DFT results

Q: What does PBEsol give for orthorhombic LaYHf2O7 (lanthanum yttrium hafnium oxide) (Imma) ((100) in-plane biaxial strain of -0.5%)?
A: The atomic volume is 13 Å³ per atom.

Task: estimate the MACE-MPA-0 (machine-learned potential) result for rhombohedral intermetallic CoAg2Cu2 (R3m) ((0001) in-plane biaxial strain of +1.5%).
Answer: atomic volume 15 Å³ per atom

Q: What does PET-OMat-S+D3(BJ) (machine-learned potential) give for rhombohedral Cd4SSeTe2 (R3m) ((0001) in-plane biaxial strain of +4.5%)?
A: The atomic volume is 32 Å³ per atom.

Q: What does LDA give for monoclinic OsIrS4 (osmium iridium sulfide) (P2/m) (under 1 GPa)?
A: The atomic volume is 16 Å³ per atom.

Task: estimate the Tersoff (force field) result for GeSi7 (R3m).
Answer: atomic volume 20 Å³ per atom

Q: What does r2SCAN+D3(BJ) give for cubic In (Pm-3m)?
A: The atomic volume is 27 Å³ per atom.
In the lab, In (I4/mmm) shows a volume of 26.14 Å³/atom (diffraction).

Task: estimate the PBE result for trigonal Rb2PtF6 (rubidium platinum fluoride) (P-3m1).
Answer: atomic volume 18 Å³ per atom

Q: What does PBE give for tetragonal K2CuFeH6 (potassium copper iron hydride) (P4/mmm)?
A: The atomic volume is 11 Å³ per atom.

Task: estimate the RPBE result for rhombohedral SnZnTe2 (tin zinc telluride) (R-3m) (under 2 GPa).
Answer: atomic volume 28 Å³ per atom

Task: estimate the PBE result for tetragonal NaO (sodium oxide) (P42/mmc).
Answer: atomic volume 17 Å³ per atom
As measured, NaO (P-62m) has a volume of 12.40 Å³/atom (diffraction).

Q: What does AM05 give for MoNbN2 (P-6m2)?
A: The atomic volume is 10 Å³ per atom.

Task: estimate the PBE result for monoclinic PbWO5 (lead tungsten oxide) (Pc).
Answer: atomic volume 14 Å³ per atom